GaLiS2 in Cm was studied in revPBE (remark: doubtful: it includes the strain energy of another functional's geometry), where its energy relative to the Pmn21 order equals 30.24 meV/atom. Within PET-OMat-S (machine-learned potential), NdGa in Cmcm (+1% biaxial strain in the (010) plane) is found to have a volume of 26.8 Å³ per atom. Experiment gives unstrained NdGa (Cmcm) a volume of 26.04 Å³/atom (diffraction). Within PBEsol+U, MnZnTi2O6 in R3 is found to have a largest spin moment on one atom of 4.595 μB. Within RPBE, a two-dimensional crystal of Mo3WSeTe7 (in-plane strain: +1.5%, biaxial) is found to have a calculated band gap of 0.00 eV. WTaSe4 in C2/m (under uniaxial strain of +1% in the [001] direction) was studied in vdW-DF (remark: doubtful), where its density of states within about 0.4 eV of the Fermi level equals 0.456 states/eV per atom. Within GGA-PBE, a sheet of SnSSe (-0.75% uniaxial strain in its plane, at right angles to a shortest lattice vector) (remark: doubtful) is found to have an ionization energy of 6.35 eV. Within PBE0@PBE, Na4SiCS6 in C2 is found to have a calculated band gap of 3.15 eV. Within PET-OMAD-S (machine-learned potential), ordered Cu2Sb0.5As0.5 in P4mm (under uniaxial strain of +2% in the [100] direction) is found to have a volume of 14.9 Å³ per atom.